NbTeI (R3m)
functional: an independent-particle absorption spectrum (r2SCAN+rVV10, shifted to G0W0's gap)
theoretical height of the onset of absorption above the band gap: 0.53 eV

KRuAs (P4/nmm)
functional: DFT (PBEsol)
phonon-limited resistivity at 300 K: 29 μΩ cm

Ba2BiSbO6 (R-3)
functional: r2SCAN meta-GGA
volume: 16 Å³/atom
observed: volume 15.66 Å³/atom (diffraction)

Ba3N4 (C2)
functional: r2SCAN+rVV10, for the best-conducting or the mean polarisation
energy of the lowest plasmon for the best-conducting or the mean polarisation: 3.28 eV

alpha-tin monoxide (P4/nmm)
functional: HSE06 hybrid DFT
theoretical band gap: 0.7 eV
observed: band gap 0.7 eV (indirect, optical absorption)

tin(II) chloride fluoride (P4/nmm)
functional: r2SCAN+rVV10
lowest optical vibration at Γ: -86 cm⁻¹
highest vibration at Γ, with the longitudinal shift: 368 cm⁻¹

LiScSe2 (I4_1/amd)
functional: r2SCAN meta-GGA
energy of formation: -1.8 eV/atom

Li3Be2(N3)N2 (Pc)
functional: r2SCAN meta-GGA
energy of formation: -0.6 eV/atom

RbK(N3)2 (P4/nbm)
functional: HSE06 hybrid DFT
theoretical band gap: 5.4 eV

tetragonal WSi2 (I4/mmm)
functional: r2SCAN meta-GGA
resistivity at 300 K of a square wire 8 nm wide in r2SCAN: 24.2 μΩ cm

PaON (P4/nmm)
functional: r2SCAN+rVV10
theoretical band gap: 2.0 eV

LaTiGe (P4/nmm)
functional: r2SCAN meta-GGA
energy of formation: -0.7 eV/atom